PuGe2 (C2/c, No. 15), under uniaxial strain of +0.75% in the [001] direction by PBEsol -> largest spin moment on one atom 4.944 μB
K2AgRhCl6 (Fm-3m, No. 225) by r2SCAN -> computed smallest direct gap 1.033 eV
Ga5PSb4 (I-4), at 3 GPa by TASK -> computed smallest direct gap 1.564 eV
MgCuZn2Se4 (I-42m, No. 121), under uniaxial strain of -1% in the [100] direction by r2SCAN -> volume 23.0 Å³/atom
Ti3Cu4 (I4/mmm) by r2SCAN -> lattice constant a 3.115 Å, lattice constant c 19.84 Å, density 6.864 g/cm³, mean distance to the nearest neighbour 2.576 Å, shortest distance from Cu to its first shell of neighbours 2.537 Å, longest distance from Cu to its first shell of neighbours 3.115 Å; vs experiment: a = 3.126 Å (Ti3Cu4 type)
Fe6TlSn (P4/mmm, No. 123), nonmagnetic calculation by r2SCAN -> volume 12.6 Å³/atom
ScCd2Zn (Fm-3m, No. 225), lattice fixed to that of ScAu2Zn by r2SCAN -> bulk modulus 115 GPa
Sr2ZrAu3Sb4 (P-4m2, No. 115), lattice fixed to that of Sr2ZrPd3Sb4 by LDA -> computed band gap 0.00 eV
Co4Ni5Pt (Amm2, No. 38), shear strain of +1.8% between the [100] and [001] directions by PBEsol -> mean distance to the nearest neighbour 2.441 Å, shortest distance from Pt to its first shell of neighbours 2.480 Å, longest distance from Pt to its first shell of neighbours 2.603 Å
Ba4Hf3S10 (I4/mmm, No. 139) by r2SCAN -> lattice constant a 4.973 Å, lattice constant c 35.57 Å, density 5.306 g/cm³, mean distance to the nearest neighbour 2.677 Å
HfCoGa2 (Cmcm, No. 63) by r2SCAN -> volume 14.9 Å³/atom; vs experiment: HfCoGa2 (I4mm): volume 15.17 Å³/atom (diffraction)
CsNdO2 (R-3m, No. 166) by PBEsol -> computed band gap 0.00 eV
BaSrHf2O6 (R3m) by SevenNet-0 (machine-learned potential) -> volume 14.5 Å³/atom
Bi2Si3O9 (P63/m, No. 176), under 4 GPa by PBEsol -> volume 13.0 Å³/atom
TiNiPtAl (F-43m) by rev-vdW-DF2 -> density of states within about 0.2 eV of the Fermi level 0.852 states/eV per atom, mean Fermi velocity 2.854 10⁵ m/s
B2 MgLa (Pm-3m, No. 221) by BLYP -> bulk modulus 30 GPa